Computed values

Compound & Symmetry & Functional & V(300 K) from an ML potential including phonons [Å^3/atom] & lab value \\
\hline
ZnTi4N3 & Cmcm & a learned potential, at 300 K with vibrations, on a structure that the potential relaxed and DFT didn't & 11.13 & - \\
Ti3SiO & No. 63 & a learned potential, at 300 K with vibrations, on a structure that the potential relaxed and DFT didn't & 13.05 & - \\
Zn2VO4 & Imma & a learned potential, at 300 K with vibrations, on a structure that the potential relaxed and DFT didn't & 10.64 & - \\
SnO2 & Pbcn & a learned potential, at 300 K with vibrations, on a structure that the potential relaxed and DFT didn't & 11.68 & SnO2 (P42/mnm): volume 11.92 Å³/atom (diffraction) \\
Ba2La2ZnW2O12 & No. 148 & a learned potential, at 300 K with vibrations, on a structure that the potential relaxed and DFT didn't & 13.45 & - \\
CrGeO4 & No. 109 & a learned potential, at 300 K with vibrations, on a structure that the potential relaxed and DFT didn't & 9.33 & - \\
Cu3SiS4 & No. 121 & a learned potential, at 300 K with vibrations, on a structure that the potential relaxed and DFT didn't & 17.61 & - \\
CaNi2Ge2 & No. 139 & a learned potential, at 300 K with vibrations, on a structure that the potential relaxed and DFT didn't & 16.59 & - \\